(100) BaLaMn2O6 surface (space group P4/mmm, no. 123), Mn2O4-terminated, with BaLaO2 beneath by r²SCAN -> work function φ 6.05 eV
(0001) ScAuGe surface (space group P63mc, no. 186), Au-terminated, with Ge beneath by r²SCAN -> work function φ 4.92 eV
(100) CrNiB3 surface (space group Cmcm, no. 63), CrNiB3-terminated, with CrNiB3 beneath by r²SCAN -> work function φ 5.12 eV
(10-11) Ti5Si3B surface (space group P63/mcm, no. 193), Ti2B-terminated, with TiSi beneath by r²SCAN -> work function φ 3.43 eV
(110) Y4Fe3B6 surface (space group C2/m, no. 12), terminated by a half layer of B, with Y, Y, 2 B and Fe beneath by r²SCAN -> work function φ 2.60 eV
(001) La5Zn2Sn surface (space group I4/mcm, no. 140), terminated by a half layer of Sn, with 2 La beneath by r²SCAN -> work function φ 3.39 eV
(011) LiNb10O18 surface (space group P21/c, no. 14), NbO4-terminated, with Nb beneath by r²SCAN -> work function φ 4.04 eV
Y2AuIn (space group P4/mmm), (102) surface, ending in Y over AuIn by r²SCAN -> work function φ 3.54 eV
BaBi2O5 (space group Cmcm), (010) surface, ending in 3 O over 2 Bi by r²SCAN -> work function φ 4.66 eV
(100) Zr5BN4 surface (space group I4/m, no. 87), terminated by a half layer of ZrN, with ZrN, ZrN and ZrN beneath by r²SCAN -> work function φ 2.23 eV
(11-20) Sc2In surface (space group P63/mmc, no. 194), Sc2In-terminated, with Sc2In beneath by r²SCAN -> work function φ 3.81 eV
(001) Sc4RuPt3 surface (space group P4/mmm, no. 123), terminated by a half layer of Pt, with Sc, Pt, Sc and Ru beneath by r²SCAN -> work function φ 4.46 eV
BaCdSb2 (space group I4/mmm), (105) surface, ending in Sb over Cd by r²SCAN+rVV10 -> work function φ 3.79 eV
(001) PtS surface (space group P42/mmc, no. 131), terminated by a half layer of Pt, with S beneath by r²SCAN -> work function φ 5.64 eV
ZrFe4Al8 (space group I4/mmm), (110) surface, ending in half a plane of Fe over 2 Al by r²SCAN -> work function φ 4.23 eV
(211) Mg surface (space group Im-3m, no. 229), terminated by a half layer of Mg, with Mg beneath by r²SCAN -> work function φ 3.71 eV; vs measured: Mg (P63/mmc): work function = 3.66 eV
(100) BaPtSi surface (space group P213, no. 198), Si-terminated, with Ba beneath by r²SCAN -> work function φ 2.94 eV
(001) SrCo2Sn8 surface (space group Cccm, no. 66), Sn-terminated, with 2 Sn beneath by r²SCAN -> work function φ 4.29 eV
(111) Co3CdN surface (space group Pm-3m, no. 221), Co3Cd-terminated, with N beneath by r²SCAN -> work function φ 4.65 eV
(011) Mn2CoSn surface (space group Imm2, no. 44), terminated by a half layer of Mn, with Mn and Co beneath by r²SCAN -> work function φ 3.72 eV
(111) D03 LaMg3 surface, La-terminated, with Mg beneath by r²SCAN -> work function φ 2.34 eV
(110) L12 HfIr3 surface, HfIr-terminated, with 2 Ir beneath by r²SCAN -> work function φ 4.02 eV
(001) SrNi2Sn2 surface (space group P4/nmm, no. 129), Ni-terminated, with 2 Sn beneath by r²SCAN -> work function φ 4.52 eV
(115) Sr5Rh14B10 surface (space group Fmmm, no. 69), Sr-terminated, with 3 B beneath by r²SCAN -> work function φ 3.12 eV
(100) LaPdGa surface (space group Pnma, no. 62), La-terminated, with Ga beneath by r²SCAN -> work function φ 2.45 eV
(10-11) Nb2NiAl3 surface (space group P63/mmc, no. 194), terminated by a half layer of Nb, with NbAl beneath by r²SCAN -> work function φ 4.14 eV
(110) Cu2GaSe2S surface (space group Cc, no. 9), Cu-terminated, with S beneath by r²SCAN -> work function φ 5.07 eV
(100) Pd3Ag2S surface (space group P4132, no. 213), PdAg-terminated, with PdS beneath by r²SCAN -> work function φ 4.83 eV
(001) Ca5Si3 surface (space group I4/mcm, no. 140), terminated by 2 Ca, with CaSi2 beneath by r²SCAN -> work function φ 3.10 eV
CaPdPb (space group P-62m), (11-21) surface, ending in 2 Pd over 2 Ca by r²SCAN -> work function φ 3.47 eV
(0001) Hf2Fe12P7 surface (space group P-6, no. 174), HfFe6P3-terminated, with HfFe6P4 beneath by r²SCAN -> work function φ 4.47 eV
(001) Y2MgGe2 surface (space group P4/mbm, no. 127), terminated by 2 Y, with MgGe2 beneath by r²SCAN -> work function φ 3.53 eV